First-principles data

Q: What does PBE+D3(BJ) give for Ge2CO2 (space group I-4m2) (-1.6% biaxial strain in the (001) plane) (remark: without LO-TO splitting)?
A: The top zone-centre optical mode is 800 cm⁻¹.

Q: What does PBE+D3(BJ) give for tetragonal SnCdO2 (space group P4mm, tetragonal) (pressurized to 4.5 GPa)?
A: The computed energy band gap is 0.24 eV.

Q: What does MS2 give for a sheet of Fe2STe (+2.4% uniaxial strain in its plane, at right angles to a shortest lattice vector)?
A: The N(E) within ~0.2 eV of EF is 0.690 states/eV per atom.

Q: What does GGA-PBE give for CaCuV4O12 (space group P-1) (-1.5% biaxial strain in the (001) plane)?
A: The a-axis length is 5.344 Å, the unit cell dimension b is 6.904 Å, the lattice parameter c is 7.284 Å, the ρ is 3.383 g/cm3, the average nearest-neighbour interatomic distance is 1.762 Å and the shortest O–X distance (X in the first shell) is 1.634 Å.

Task: estimate the LDA result for trigonal Ga2CS (space group P3m1, trigonal) (biaxially strained by +3% in the (0001) plane, cell otherwise fixed).
Answer: computed energy band gap 1.06 eV

Task: estimate the GGA-PBEsol result for hexagonal LaRu2Zn (space group P63/mmc, hexagonal).
Answer: E_form -0.12 eV atom⁻¹

Task: estimate the rev-vdW-DF2 result for orthorhombic AlBN2 (space group Cmm2, orthorhombic).
Answer: volume 11.7 Å3/atom

Q: What does PBEsol0 give for monoclinic Na4PbO3 (space group Cc, monoclinic)?
A: The computed energy band gap is 3.68 eV.

Q: What does PET-OMat-S (machine-learned potential) give for FePtPdNi (space group Pmmm)?
A: The Voigt–Reuss–Hill shear modulus is 84.17 GPa and the Young's modulus E in the Hill approximation is 210.7 GPa.

Q: What does GGA-PBE give for tetragonal ZrSi5N8 (space group I-4, tetragonal)?
A: The electron effective mass is 1.03 mₑ.

Q: What does PET-OMat-S (machine-learned potential) give for orthorhombic Pt5PdGe2Si (space group Amm2, orthorhombic)?
A: The Voigt–Reuss–Hill shear modulus is 40.78 GPa, the Young's modulus E in the Hill approximation is 113.7 GPa, the Poisson's ratio (Voigt–Reuss–Hill average) is 0.394, the longitudinal sound velocity vl (polycrystalline) is 3.944 km/s, the polycrystalline transverse sound velocity is 1.651 km/s and the θD^el is 223.1 K.

Task: estimate the PET-OMat-S (machine-learned potential) result for GeSi2O6 (space group C2) (+2% uniaxial strain along [100]) (remark: without LO-TO splitting).
Answer: top zone-centre optical mode 1093 cm⁻¹

Task: estimate the MACE-MPA-0+D3(BJ) (machine-learned potential) result for tetragonal PbAl2ZrO6 (space group P4/mmm, tetragonal).
Answer: Voigt–Reuss–Hill shear modulus 120.4 GPa, Young's modulus E in the Hill approximation 295.2 GPa, second-order elastic constant C11 315.7 GPa, second-order elastic constant C12 130.5 GPa, second-order elastic constant C13 105.9 GPa and second-order elastic constant C33 303.3 GPa

Task: estimate the MACE-MPA-0 (machine-learned potential) result for C54 titanium disilicide (space group Fddd, orthorhombic) (-1.5% uniaxial deformation along [001]).
Answer: volume 13.9 Å3/atom
Experimentally, unstrained TiSi2 (Fddd) has a volume of 14.14 Å³/atom (diffraction).

Task: estimate the GGA-PBEsol result for cubic zirconium nitride (ZrN) (space group Fm-3m, cubic) (same cell size and shape as TiN).
Answer: B0 669 GPa
Experiment gives unstrained ZrN (cubic rocksalt, Fm-3m) a bulk modulus of 249 GPa.

Task: estimate the SCAN result for orthorhombic VSnS4 (space group Cmmm, orthorhombic) (pressurized to 3 GPa).
Answer: computed energy band gap 0.00 eV

Task: estimate the MS2 result for trigonal Ti2CrCN2 (space group P-3m1, trigonal).
Answer: computed energy band gap 0.00 eV

Q: What does GGA-PBEsol give for monoclinic ordered Ta2.5Nb0.5CN2 (space group Cm, monoclinic)?
A: The computed energy band gap is 0.00 eV.

Task: estimate the GGA-PBEsol result for cubic potassium hexabromoselenate (K2SeBr6) (space group Fm-3m, cubic).
Answer: computed direct band gap 1.917 eV

Task: estimate the SevenNet-0 (machine-learned potential) result for orthorhombic Pb3HfTi2O9 (space group Cmmm, orthorhombic).
Answer: E_form -2.41 eV atom⁻¹

Q: What does LAK give for orthorhombic lithium tetrafluoroborate (LiBF4) (space group Cmcm, orthorhombic)?
A: The electron effective mass is 0.69 mₑ.

Q: What does GGA-PBEsol give for cubic Na3SbSe4 (space group I-43m)?
A: The a-axis length is 7.407 Å, the ρ is 4.141 g/cm3, the average nearest-neighbour interatomic distance is 2.705 Å, the shortest Sb–X distance (X in the first shell) is 2.501 Å and the distance from antimony to the furthest atom in its first coordination sphere is 2.501 Å.
When Na3SbSe4 (I-43m) is measured, a = 7.501 Å (diffraction).

Task: estimate the GGA-PBE result for CdHgSTe (space group R3m) (at 0.5 GPa).
Answer: computed energy band gap 0.00 eV

Q: What does TPSS give for B1 germanium carbide (remark: doubtful: it includes the strain energy of another functional's geometry)?
A: The energy relative to the R-3m phase is 622.3 meV per atom.

Q: What does r²SCAN give for NbW2Mo (space group Pm) (at 4 GPa)?
A: The N(E) within ~0.2 eV of EF is 0.388 states/eV per atom and the mean Fermi velocity ⟨vF⟩ is 7.915 10⁵ m/s.

Task: estimate the GW (G₀W₀@PBE) result for tetragonal BaCa2PAs (space group P4mm, tetragonal).
Answer: computed direct band gap 2.620 eV

Task: estimate the GGA-PBEsol result for chalcopyrite copper gallium sulfide (space group I-42d, tetragonal).
Answer: E_form -0.62 eV atom⁻¹

Q: What does SevenNet-l3i5 (machine-learned potential) give for trigonal ordered CuIn0.25Ga0.75O2 (space group P-3m1, trigonal) (+2% biaxial strain parallel to (10-10))?
A: The volume is 12.3 Å3/atom.

Task: estimate the rSCAN result for a nanosheet of GeInSbSe4 (remark: doubtful).
Answer: E_vac − E_CBM 5.16 eV

Q: What does PW91 give for hexagonal InC (space group P63/mmc, hexagonal)?
A: The N(E) within ~0.2 eV of EF is 0.454 states/eV per atom and the mean Fermi velocity ⟨vF⟩ is 5.938 10⁵ m/s.

Task: estimate the r²SCAN result for CdMnSe2 (space group Pm) (+2% biaxial strain in the (100) plane).
Answer: hole effective mass (harmonic mean over directions) 0.417 mₑ, largest on-site spin moment 4.402 μ_B, strain energy 5.616 meV per atom and average in-plane stress (tensile positive) 1.627 GPa

Q: What does GGA-PBEsol give for rhombohedral NaBiSe2 (space group R3m, rhombohedral)?
A: The E_form is -0.51 eV atom⁻¹.